Within PET-MAD-S 1.6 (machine-learned potential), As2 Ga1 In1 in P3m1 is found to have a formation enthalpy of -0.37 eV atom⁻¹.

Within HSE03, Au1 Cl6 Ga1 Rb2 in Fm-3m is found to have a calculated minimum vertical band gap of 0.209 eV.

InScN2 in P3m1 was studied in PW91, where its calculated minimum vertical band gap equals 0.893 eV.

L10 CoPt in P4/mmm (no spin) was studied in DFT (PBEsol), where its electronic DOS in a window of about ±0.4 eV centered on the Fermi energy equals 2.101 states/eV per atom and its relative energy (reference: run with ferromagnetic initial moments) equals 274.3 meV per Co atom.

Within GFN1-xTB (tight binding), NbW3S3Se5 in Cm (-1.5% uniaxial strain along [001]) is found to have an electronic DOS in a window of about ±0.4 eV centered on the Fermi energy of 0.305 states/eV per atom, a total energy per atom referenced to zero strain of 1.977 meV atom⁻¹ and a uniaxial stress (+ tensile, − compressive) of -2.424 GPa.

Ir3 Mn4 Rh1 Si4 in Pm was studied in PET-OMat-S (machine-learned potential), where its formation enthalpy equals -0.56 eV atom⁻¹.

K3RbSeTe4 in Imm2 was studied in SCAN (remark: doubtful: it includes the strain energy of another functional's geometry), where its formation enthalpy equals -0.70 eV atom⁻¹.

Within MACE-MPA-0 (machine-learned potential), Ba1 Hf2 O6 Sr1 in Fm-3m is found to have a V/N of 14.5 Å³ per atom.

Al4TeSe2S in P3m1 (+1.6% uniaxial strain along [1-100]) was studied in PBE+D3(BJ), where its a equals 3.812 Å, its c-axis lattice parameter equals 16.29 Å, its mass density equals 3.480 g/cc, its average nearest-neighbour interatomic distance equals 2.474 Å, its d_min(Te–first shell) equals 2.608 Å and its longest Te bond length in the first coordination shell equals 2.613 Å.

Within GLLB-SC, HfGe2TiO8 in C2/m is found to have a hole conductivity effective mass (directional harmonic mean) of 2.841 m0.

Co2 Pd1 Pt1 in Pmmm (-0.75% biaxial strain in the (001) plane) was studied in EAM (force field), where its V/N equals 12.9 Å³ per atom.

Mg7 O8 Zn1 in P2/m (at 3 GPa) was studied in DFT (PBE), where its electron band mass equals 0.35 m0.

Within DFT (PBEsol), Cd2 Hg1 S3 in P3m1 (+1% biaxial strain in the (0001) plane) is found to have an electron band mass of 0.05 m0.

Within DFT (PBEsol), Al1 C1 Cr1 Ti1 in P-3m1 (-2% biaxial strain in the (0001) plane) is found to have an electronic DOS in a window of about ±0.2 eV centered on the Fermi energy of 0.495 states/eV per atom.

Within r2SCAN meta-GGA, C2 Hf1 N6 Nb7 in Pmm2 (-1.2% biaxial strain in the (100) plane) is found to have a V/N of 10.8 Å³ per atom.

Within MACE-MPA-0 (machine-learned potential), Ir2 Nb1 Ta1 in P4/mmm (-1.6% biaxial strain in the (001) plane) is found to have a total energy per atom referenced to zero strain of 12.50 meV atom⁻¹ and an average of the two in-plane principal stresses (tension taken as positive) of -7.739 GPa.

TiNiAl2 in Pmc21 (+1% biaxial strain in the (100) plane) was studied in DFT (PBE), where its electronic DOS in a window of about ±0.2 eV centered on the Fermi energy equals 0.811 states/eV per atom, its total energy per atom referenced to zero strain equals 1.690 meV atom⁻¹ and its average of the two in-plane principal stresses (tension taken as positive) equals 1.944 GPa.

Within DFT (PBEsol), Ca1 Cu1 O1 S1 in Pmmm (remark: doubtful) is found to have an electronic DOS in a window of about ±0.2 eV centered on the Fermi energy of 0.258 states/eV per atom.

Within PBE+D3(BJ), Cd2 S1 Te1 in P6_3mc (P3m1 order with 50% unlike pairs) is found to have a V/N of 29.2 Å³ per atom.

Within DFT (PBEsol), F4 Sr1 Zn1 in Cmc2_1 is found to have a static k value of 11.9.

Al2 C3 Ti5 in R-3m (-1% biaxial strain in the (0001) plane) was studied in DFT (PBE), where its a equals 3.044 Å, its c-axis lattice parameter equals 48.83 Å, its mass density equals 4.188 g/cc, its average nearest-neighbour interatomic distance equals 2.253 Å, its d_min(Al–first shell) equals 2.888 Å and its longest Al bond length in the first coordination shell equals 3.044 Å. In the lab, unstrained Al2 C3 Ti5 (R-3m) shows a = 3.064, c = 48.23 Å (powder, X-ray diffraction).

Within SevenNet-0 (machine-learned potential), Au1 Fe3 La2 Si4 in P-4m2 (remark: not the ground state) is found to have a K0 of 112 GPa.

Within r2SCAN+D4, CuAu-ordered Ga2PAs in P-4m2 is found to have a V/N of 21.2 Å³ per atom.

Within LAK, Fe1 Ge4 Mn3 in R3 is found to have a net magnetization of 1.21 Bohr magnetons per atom.